monoclinic CsCdInTe₃ (space group C2/c) | HSE06 hybrid DFT (remark: it relaxed far from the starting structure) | cell volume per atom 42.8 Å³/atom; vs measured: volume = 39.58 Å³/atom (293 K, diffraction)
CsCl-type CsI (space group Pm-3m) | HSE06+D3 | compression modulus 14 GPa; vs measured: bulk modulus = 11.9 GPa (CsCl structure, from equation-of-state fit, high-pressure X-ray diffraction)